Simulation summary

Formula, Symmetry, System, Theory, Remark, Volume [Å³/atom], lab value
B1 yttrium monoantimonide, -, -, PBEsol, -, 28.6, volume 29.28 Å³/atom (diffraction)
Mo2TiHfSi8, Pm, under biaxial strain of +1.6% in the (100) plane, SevenNet-l3i5 (machine-learned potential), -, 14.7, -
In4CdMgO8, F-43m, -1% uniaxial strain parallel to [110], SevenNet-0 (machine-learned potential), -, 13.9, -
AlLaBaO4, I4mm, -, SevenNet-l3i5 (machine-learned potential), doubtful: it relaxed to a cell whose proportions differ from the given one's by over 8%, 14.2, -